Computed values

## AgGaO$_2$ [P3m1, no. 156]
SevenNet-0 (machine-learned potential) results
E$_{form}$: -0.97 eV atom⁻¹

## Tl$_2$Ga$_2$SeTe$_3$ [Pma2, no. 28]
PBEsol results
E$_{form}$: -0.37 eV atom⁻¹

## ZrTiO4 [C2/m]
PBE results
remark: doubtful: it includes the strain energy of another functional's geometry
E$_{form}$: -3.20 eV atom⁻¹
expt.: ZrTiO4 (orthorhombic alpha-PbO2 type, disordered, Pbcn): formation enthalpy = -3.481 eV/atom (powder, 298 K, oxide-melt solution calorimetry with tabulated oxide enthalpies)

## Ge2SSe [P21/m]
PBE results
remark: doubtful: it includes the strain energy of another functional's geometry
E$_{form}$: -0.25 eV atom⁻¹

## Mn$_3$As$_2$ [C2/m, no. 12]
SevenNet-l3i5 (machine-learned potential) results
E$_{form}$: -0.22 eV atom⁻¹

## Cs$_2$Ga$_2$Cl$_3$F$_3$ [R3m, no. 160]
PBE results
E$_{form}$: -1.98 eV atom⁻¹

## SnBiSbS$_4$ [R3m, no. 160], 2D sheet, 1L
r2SCAN+rVV10 results
remark: doubtful: it includes the strain energy of another functional's geometry
E$_{form}$: -0.37 eV atom⁻¹

## ZrCuSiAs [P4/nmm]
LDA results
E$_{form}$: -0.70 eV atom⁻¹

## VIr$_3$ [Pm$\bar{3}$m, no. 221]
PBEsol results
E$_{form}$: -0.49 eV atom⁻¹

## chalcopyrite MgGeP$_2$
vdW-DF-cx results
E$_{form}$: -0.28 eV atom⁻¹

## TaRhS$_4$, 2D sheet
RPBE results
remark: doubtful: it includes the strain energy of another functional's geometry
E$_{form}$: -0.74 eV atom⁻¹

## LiH2N [Fddd]
PET-OMAD-S (machine-learned potential) results
E$_{form}$: -0.57 eV atom⁻¹
expt.: LiH2N (tetragonal, I-4): formation enthalpy = -182 kJ/mol (298 K)